{"formula": "tetragonal CdKSb", "sg": "#129", "case": "biaxially strained by -3% in the (001) plane, cell otherwise fixed", "xc": "DFT (LDA)", "calculated band gap E_g [eV]": 0.00}
{"formula": "orthorhombic Si₄Ta₂TiV", "sg": "#25", "case": "+4.5% shear, axes [010] and [001]", "xc": "DFT-r2SCAN", "calculated band gap E_g [eV]": 0.00}
{"formula": "orthorhombic AlO₆Pb₂Ta", "sg": "#25", "xc": "HSE06@PBE", "calculated band gap E_g [eV]": 3.02}
{"formula": "cubic Cs₂GeI₆", "sg": "#225", "case": "uniaxial strain ∥ [110]: -3.6%", "xc": "DFT-HSE06", "remark": "doubtful: the step to a band edge, which was taken from another method's bands, may not hold here", "calculated band gap E_g [eV]": 0.00}
{"formula": "hcp Ag", "case": "+1.5% equibiaxial strain in (0001)", "xc": "DFT-PBE", "calculated band gap E_g [eV]": 0.00, "expt.": "unstrained Ag (Fm-3m): band gap = 0 eV (a metal, no gap)"}
{"formula": "tetragonal PdS", "sg": "#131", "xc": "DFT-HSE06", "calculated band gap E_g [eV]": 1.07, "expt.": "PdS (P42/m): band gap = 1.6 eV (approximate, n-type)"}
{"formula": "SSeW", "case": "sheet", "xc": "WC", "calculated band gap E_g [eV]": 1.70}
{"formula": "zincblende Si₀.₅Ge₀.₅", "xc": "GW (G0W0@PBE)", "calculated band gap E_g [eV]": 1.02, "expt.": "Si0.5Ge0.5 (alloy, amorphous): optical gap = 1.43 eV (film, hydrogenated a-Si,Ge:H, about 50 at.% Ge, magnetron sputtered, Tauc plot)"}
{"formula": "monoclinic Al₂Cl₂Cu₂PSb", "sg": "#5", "case": "biaxially strained by +1.6% in the (100) plane, cell otherwise fixed", "xc": "DFT-HSE06", "calculated band gap E_g [eV]": 2.14}
{"formula": "B4 MgO", "xc": "DFT-PBEsol", "calculated band gap E_g [eV]": 3.45, "expt.": "MgO (Fm-3m): band gap = 7.77 eV"}
{"formula": "tetragonal Al₂Th₃", "sg": "#127", "case": "+3% equibiaxial strain in (001)", "xc": "DFT-PBEsol", "calculated band gap E_g [eV]": 0.00, "expt.": "unstrained Al2Th3 (tetragonal, P4/mbm): band gap = 0 eV (a metal, no gap)"}
{"formula": "trigonal BInN₃Sc", "sg": "#156", "xc": "PBE0", "calculated band gap E_g [eV]": 2.96}